Simulation summary

Calculations on Cl at the O position (next to 1 W) in hexagonal WO3 [P63/mcm] (1 in 18) with HSE06 yield a calculated maximum bandgap in the neighbourhood of the Fermi energy of 2.053 eV and a calculated E_LUMO − E_HOMO of 0.000 eV. In the lab, undoped WO3 (P21/c) shows a band gap of 2.6 eV (bulk).
With r2SCAN, we obtain for C1 Hf6 N1 [P312] a DOS within ~0.4 eV of E_F of 0.598 states/eV per atom, an arithmetic mean of the Voigt and Reuss shear moduli of 84.43 GPa, a polycrystalline Young's modulus (Hill) of 215.0 GPa, an E_mix (ref. Hf3N and Hf3C, both P6322) of -1.786 meV per atom, a Poisson's ratio ν_H in the Hill approximation of 0.274 and a polycrystalline P-wave velocity of 4.583 km/s.
With r2SCAN+rVV10, we obtain for Al at the Ga position in Fe6 Ga1 V1 [P4/mmm] (1 in 4) (remark: doubtful) a DOS within ~0.4 eV of E_F of 0.601 states/eV per atom, a degree of spin polarisation around E_F of -27.47 %, a net magnetic moment of the simulation cell (spin only) of 51.53 μ_B and a largest atomic spin magnetic moment of 2.701 μ_B.
Calculations on the (110) facet of N2 Sc1 Y1 [I41/amd] (13.3 Å film) with r2SCAN yield an electron affinity χ of 2.28 eV.
Calculations on C4 Cr5 O4 V3 [Cm] with r2SCAN (remark: doubtful: the cells may be in different spin or electronic states, so their differences needn't come from the stated change) yield a DOS within ~0.4 eV of E_F of 0.365 states/eV per atom, a degree of spin polarisation around E_F of 5.37 % and a largest atomic spin magnetic moment of 2.487 μ_B.
Calculations on ZrV2SnSe8 [P2/m] with rVV10 yield a DOS within ~0.4 eV of E_F of 0.626 states/eV per atom, a degree of spin polarisation around E_F of 59.10 % and a largest atomic spin magnetic moment of 1.295 μ_B.
Calculations on Se at the Te position (site 3 of 4) in Mo3 Te8 V1 [P-6m2] (1 in 24) with r2SCAN+rVV10 yield a substitution energy of -0.56 eV.
With r2SCAN, we obtain for Cs at the Ba position in Ba2 La1 O6 Ta1 [C2/m] (1 in 8) a calculated maximum bandgap in the neighbourhood of the Fermi energy of 4.207 eV and a calculated E_LUMO − E_HOMO of 0.000 eV.
With PBEsol, we obtain for Ti8Mn2Co5Rh [I4/mmm] (remark: doubtful) a magnetic moment of 0.09 Bohr magnetons per atom.
With r2SCAN+D3(BJ)-ATM, we obtain for a neutral Ga self-interstitial in ordered In0.125Ga0.875Se0.625S0.375 [P3m1] (48-atom cell, from the pure elements) an energy of formation of 2.16 eV.
Calculations on Mg at the Sn position in Au1 In1 Sn1 [P42/mmc] (1 in 8) with optB88-vdW (remark: doubtful: it includes the strain energy of another functional's geometry) yield a substitution energy of -0.93 eV.
Calculations on Fe1 Pd2 Se2 [Ibam] with PBEsol yield a lattice parameter a of 5.856 Å, a cell length b of 10.43 Å, a length of lattice vector c of 5.008 Å, a ρ_calc of 9.264 g/cm^3, an average nearest-neighbor distance ⟨d_NN⟩ of 2.362 Å and a mean interatomic distance between selenium and its 7 nearest neighbouring atoms of 2.566 Å. When it is measured, a = 5.96, b = 10.576, c = 5.078 Å (single crystal, 295 K, single-crystal X-ray diffraction, on the paper's own axes).
With r2SCAN, we obtain for a neutral B interstitial in Sc2TiNi9 [P4/mmm] (48-atom cell) a DOS within ~0.4 eV of E_F of 0.710 states/eV per atom.
With r2SCAN+rVV10, we obtain for F6 Fe1 Li1 Ra1 [P312] a magnetic moment of 0.56 Bohr magnetons per atom.
Calculations on the (010) facet of Ge1 Ti5 [Cmmm] (19.1 Å film) with HSE06 yield a WF of 4.58 eV.
Calculations on Bi at the Si position in La1 Mg1 Rh1 Si2 [I-4m2] (1 in 10) with HSE06 yield a DOS within ~0.4 eV of E_F of 0.309 states/eV per atom.